Simulation summary

| compound | space group | case | functional | remark | average volume per atom [A^3/atom] | experimental value |
|---|---|---|---|---|---|---|
| TaTiPd2Si4 | Pm | at 10 GPa | r²SCAN | - | 14.1 | - |
| SiCO$_4$ | Cmmm, No. 65 | P = 3 GPa | PBE+D3(BJ) | - | 7.4 | - |
| AuCuAl | P3m1 | at 9 GPa | rev-vdW-DF2 | - | 14.3 | - |
| InNaS$_2$ | R$\bar{3}$m, No. 166 | - | GGA-PBE | - | 21.5 | volume 20.76 Å³/atom (diffraction) |
| AlGa$_3$In$_2$N$_6$ | Cm, No. 8 | -1.5% equibiaxial strain in (001) | GGA-PBEsol | - | 12.3 | - |
| In$_2$Sc$_2$YN$_5$ | Cmcm, No. 63 | - | r²SCAN | - | 12.7 | - |
| R8 Ge | R-3 | - | GFN1-xTB (tight binding) | - | 22.4 | Ge (Fd-3m): volume 22.63 Å³/atom (298 K, diffraction) |
| C54 TiSi2 | Fddd | - | PET-OMat-S (machine-learned potential) | - | 14.1 | volume 14.14 Å³/atom (diffraction) |
| SnSi$_3$O$_8$ | P2/m, No. 10 | uniaxial [001] strain of +0.75% | rigid-ion Morse (force field) | - | 9.2 | - |
| boron orthophosphate (BPO$_4$) | I$\bar{4}$, No. 82 | P = 15 GPa | PET-OMat-S+D3(BJ) (machine-learned potential) | - | 8.8 | BPO4 (P3121) at ambient pressure: volume 9.48 Å³/atom (diffraction) |
| Tl2VCS | P-6m2 | spins alternating (0001) planes | DFT-LDA | - | 18.7 | - |
| NiFeGe$_2$ | Pmc2$_1$, No. 26 | -2.25% equibiaxial strain in (001) | GGA-PBE | - | 13.4 | - |
| Sr2ZrSnO6 | I4/m | +2% biaxial strain in the (110) plane | rigid-ion Morse (force field) | - | 14.2 | - |
| Rh3Cu3Al2 | R-3m | - | SevenNet-l3i5 (machine-learned potential) | - | 13.6 | - |
| BiAlO3 | R-3c | at 2.5 GPa | r²SCAN+rVV10 | - | 10.5 | - |
| Ti$_3$HfO$_8$ | Pm, No. 6 | +1% equibiaxial strain in (001) | GFN1-xTB (tight binding) | doubtful: it relaxed to a cell whose proportions differ from the given one's by over 8% | 15.9 | - |